DFT results

| Crystal | Symmetry | Case | Method | Result | expt. |
|---|---|---|---|---|---|
| InGaS3 | P6_1, No. 169 | - | HSE06 | lattice parameter along the a axis 6.789 Å; cell parameter along the c axis 18.14 Å; crystallographic density D_x 3.863 g/cm³; mean NN distance 2.312 Å; minimum first-shell coordination distance d_min of Ga 2.250 Å; d_max from Ga to its first coordination shell 2.318 Å | a = 6.6, c = 17.9 Å (hexagonal, single crystal, 100 K, single-crystal X-ray diffraction) |
| Sr4Sn3Si | Pmm2, No. 25 | uniaxially strained by +3% along [001] | r2SCAN | lattice parameter along the a axis 4.405 Å; lattice parameter b 5.006 Å; cell parameter along the c axis 12.26 Å; crystallographic density D_x 4.515 g/cm³; mean NN distance 3.140 Å; minimum first-shell coordination distance d_min of Si 2.783 Å | - |
| FeRhNi4 | Amm2, No. 38 | biaxially strained by +2% in the (001) plane | PBEsol | lattice parameter along the a axis 4.154 Å; lattice parameter b 7.697 Å; cell parameter along the c axis 4.286 Å; crystallographic density D_x 9.536 g/cm³; mean NN distance 2.474 Å; minimum first-shell coordination distance d_min of Fe 2.472 Å | - |
| ZnSnCl6 | R-3, No. 148 | biaxially strained by -1.5% in the (0001) plane | HSE06 | lattice parameter along the a axis 6.134 Å; cell parameter along the c axis 17.00 Å; crystallographic density D_x 3.567 g/cm³; mean NN distance 2.455 Å; minimum first-shell coordination distance d_min of Sn 2.451 Å; d_max from Sn to its first coordination shell 2.451 Å | - |
| TaNb2Mo3 | P2/m | -1.5% biaxial strain in the (001) plane | r2SCAN | lattice parameter along the a axis 2.779 Å; lattice parameter b 4.420 Å; cell parameter along the c axis 8.092 Å; crystallographic density D_x 10.94 g/cm³; mean NN distance 2.735 Å; minimum first-shell coordination distance d_min of Mo 2.733 Å | - |
| AgBr3 | R-3m, No. 166 | - | r2SCAN | lattice parameter along the a axis 4.231 Å; cell parameter along the c axis 24.24 Å; crystallographic density D_x 4.607 g/cm³; mean NN distance 2.641 Å | - |
| MnPdP | Pmmn, No. 59 | udud magnetic order | PBEsol | lattice parameter along the a axis 3.601 Å; lattice parameter b 3.582 Å; cell parameter along the c axis 5.857 Å; crystallographic density D_x 8.454 g/cm³; mean NN distance 2.255 Å | - |
| rock-salt VN | Fm-3m | at 4 GPa | r2SCAN | lattice parameter along the a axis 4.090 Å; crystallographic density D_x 6.305 g/cm³; mean NN distance 2.045 Å; minimum first-shell coordination distance d_min of N 2.045 Å; d_max from N to its first coordination shell 2.045 Å; change in cell volume -1.163 % | VN (NaCl type, Fm-3m) at ambient pressure: density = 6.102 g/cm³ (X-ray density); VN (cF8, Fm-3m) at ambient pressure: a = 4.14 Å |